DFT results

We ran PBE on monoclinic Cd1 In2 Se2 Te2 (C2, No. 5) (-3% [100] uniaxial strain) and found that its volume is 33.1 Å³ per atom.
When orthorhombic Mo2 Ta2 W1 (Fmmm, No. 69) (+0.8% [001] uniaxial strain) is calculated with EAM (force field), the energy relative to the unstrained cell is 0.911 meV/atom and the uniaxial stress, positive in tension is 2.230 GPa.
When monoclinic lead(II) tellurite (PbTeO3) (P21/m, No. 11) is calculated with BLYP, the computed smallest direct gap is 2.367 eV.
We ran PBE on trigonal Cd1 S1 Se1 Zn1 (P3m1, No. 156) and found that its lattice constant a is 4.120 Å, its lattice constant c is 6.759 Å, its density is 4.827 g/cm³, its mean distance to the nearest neighbour is 2.442 Å, its shortest distance from S to its first shell of neighbours is 2.354 Å and its longest distance from S to its first shell of neighbours is 2.550 Å.
When hexagonal cadmium(II) telluride is calculated with PET-OMAD-S+D3(BJ) (machine-learned potential), the volume is 33.0 Å³ per atom. Experiment gives CdTe (F-43m) a volume of 34.01 Å³/atom (diffraction).
When B2 rubidium iodide (ε_biax = +1% in the (001) plane) is calculated with PBE, the energy relative to the unstrained cell is 0.911 meV/atom and the mean in-plane stress, positive in tension is 0.310 GPa.
We ran PBEsol on rhombohedral C2 Mo1 N3 Ti4 (R3m, No. 160) and found that its volume is 9.6 Å³ per atom.
When fcc iridium is calculated with PBE, the density of states within about 0.2 eV of the Fermi level is 0.928 states/eV per atom, the mean Fermi velocity is 7.766 10⁵ m/s, the shear modulus (Hill average) is 229.9 GPa, the Young's modulus (Hill average) is 566.9 GPa, the elastic constant C11 is 599.7 GPa and the elastic constant C12 is 231.4 GPa. Measurements on Ir (Fm-3m) find a shear modulus of 209.6 GPa (polycrystal, 293 K), a Young's modulus of 528 GPa, a C11 of 580 GPa (fcc, 298 K) and a C12 of 242 GPa (single crystal, 300 K).
We ran r2SCAN+rVV10 on rhombohedral C1 Si7 (R3, No. 146) (remark: doubtful: it includes the strain energy of another functional's geometry) and found that its formation energy is 0.30 eV per atom.
When Pb2Hg3S5 (I-4m2) (-1% biaxial strain in the (001) plane) is calculated with PBEsol, the volume is 28.6 Å³ per atom.
When Sn2SiC (Cm) is calculated with r2SCAN (remark: doubtful: the result may have an error that comes from the set-up or the analysis), the mean distance from the Sn site to its first shell of neighbours is 2.455 Å.
We ran AM05 on Ni (Fm-3m) and found that its magnetic moment is 0.65 μB per atom. As measured, it has a saturation moment per atom of 0.606 μB (at absolute zero).